How well do first-principles methods describe tetragonal CaTiO3 perovskite?

Lattice constant a: measured: 5.498 Å (tetragonal I4/mcm, high-temperature phase, above 1498 K transition) | calculated: LDA 5.287 Å; PBEsol 5.345 Å; PBE 5.409 Å; r2SCAN 5.372 Å; HSE06 5.362 Å
Lattice constant c: measured: 7.783 Å (tetragonal I4/mcm, high-temperature phase, above 1498 K transition) | calculated: HSE06 7.754 Å; PBE 7.829 Å; LDA 7.707 Å; r2SCAN 7.794 Å; PBEsol 7.763 Å
Volume: measured: 11.76 Å³/atom (298 K, diffraction) | calculated: WC 11.13 Å³/atom; r2SCAN+rVV10 11.1 Å³/atom; PET-MAD-S 1.6 (machine-learned potential) 11.17 Å³/atom; HSE06 11.15 Å³/atom; SevenNet-l3i5 (machine-learned potential) 11.51 Å³/atom; PET-OMAD-S+D3(BJ) (machine-learned potential) 10.81 Å³/atom; PBE 11.48 Å³/atom; SCAN 11.19 Å³/atom; RPBE 11.78 Å³/atom; vdW-DF-C09 11.09 Å³/atom; rigid-ion Morse (force field) 11.28 Å³/atom; r2SCAN 11.18 Å³/atom; LDA 10.77 Å³/atom; PBEsol 11.09 Å³/atom